Simulation summary

We ran HISS on CuNiSi4 (R-3m) and found that its atomic volume is 13.7 A^3/atom. When AuZrCl6 (P-1) is calculated with r2SCAN+D3(BJ) (remark: without LO-TO splitting), the highest-frequency Γ mode without LO–TO splitting is 344 cm-1. When Cs5AgO2Te (P4/mmm) is calculated with HSE, the calculated band gap is 2.20 eV. When InAgSe2 (R-3m) is calculated with LDA, the lowest ω_opt(Γ) (< 0 if imaginary) is 67.41 cm-1. When La2SSeH2 (P-3m1) is calculated with G0W0+BSE, the n_BSE(589 nm) is 2.709. We ran r²SCAN on AgPd2Lu (P4/mmm) and found that its lowest ω_opt(Γ) (< 0 if imaginary) is 104.4 cm-1. We ran r²SCAN on Sc2CaO4 (Fd-3m) (remark: without LO-TO splitting) and found that its highest-frequency Γ mode without LO–TO splitting is 637 cm-1. We ran GGA-PBEsol on ZnMg3SeTe3 (Cm) (biaxial ε∥ = +0.75%, (100) plane) and found that its energy difference ΔE with respect to the unstrained lattice is 0.763 meV atom⁻¹ and its average in-plane stress (tensile positive) is 0.537 GPa. When Pt3Rh (Pmmm) is calculated with r²SCAN, the electron-phonon coupling constant λ is 0.664 and the electron mean free path (EMFP) at 300 K is 3.735 nm. We ran SevenNet-l3i5 (machine-learned potential) on Nb2BaO6 (C2/m) (-1.6% [001] uniaxial strain) and found that its energy difference ΔE with respect to the unstrained lattice is 1.586 meV atom⁻¹ and its σ_uniaxial (tensile > 0) is -1.979 GPa. We ran GGA-PBEsol on CdRb2Br4 (I4/mmm) and found that its bulk modulus is 18 GPa. When Pb2Ag2BrCl5 (Cm) is calculated with r²SCAN, the ε∞ (isotropic average) is 3.561 and the n_avg (long-wavelength limit, mean over directions) is 1.887. When MgCsSbBr6 (P312) (pressure: 1.5 GPa) is calculated with GGA-PBEsol, the ε∞ (isotropic average) is 3.810, the n_avg (long-wavelength limit, mean over directions) is 1.952 and the optical birefringence (extraordinary minus ordinary) is -0.165. When HgTe (F-43m) (pressure: 4 GPa) is calculated with AM05, the atomic volume is 32.7 A^3/atom. Experimentally, HgTe (F-43m) at ambient pressure has a volume of 33.50 Å³/atom (diffraction). We ran GGA-PBEsol on CuRh2Hf (P4/mmm) and found that its single-crystal elastic constant C13 is 182.5 GPa, its single-crystal elastic constant C33 is 299.8 GPa, its single-crystal elastic constant C44 is 120.8 GPa, its directionally averaged bare plasma frequency is 4.203 eV, its Drude ħω_p (ab-plane component) is 4.517 eV and its c-axis Drude plasma frequency is 3.490 eV. When Sr2Cr2OSe2F2 (I4/mmm) (at 12 GPa) is calculated with r²SCAN, the cell parameter a is 4.041 Å, the volumetric mass density is 5.899 g/cc, the mean nearest-neighbour (NN) spacing is 2.336 Å and the mean bond length between the Cr site and its 2 nearest neighbours is 2.021 Å.